Computed values

| crystal | space group | case | functional | result | observed |
|---|---|---|---|---|---|
| orthorhombic ZrCaO3 | Pnma, orthorhombic | - | r2SCAN | polycrystalline shear modulus G 93.6 GPa; effective isotropic Young modulus Y 236 GPa; Poisson coefficient ν in the isotropic approximation 0.259; single-crystal elastic constant C11 311 GPa; single-crystal elastic constant C12 91.1 GPa; single-crystal elastic constant C13 118 GPa | Young's modulus = 180 GPa (ceramic) |
| skutterudite IrSb3 | - | at the r²SCAN equilibrium geometry | LAK | theoretical minimum direct band gap 0.47 eV | - |
| D022 Pt3V | - | - | PBE | average volume per atom 15.0 Å³ per atom | volume = 14.36 Å³/atom (diffraction) |
| Ga5Gd3O12 garnet | - | - | PBE+D3 | average volume per atom 12.0 Å³ per atom | volume = 11.87 Å³/atom (diffraction) |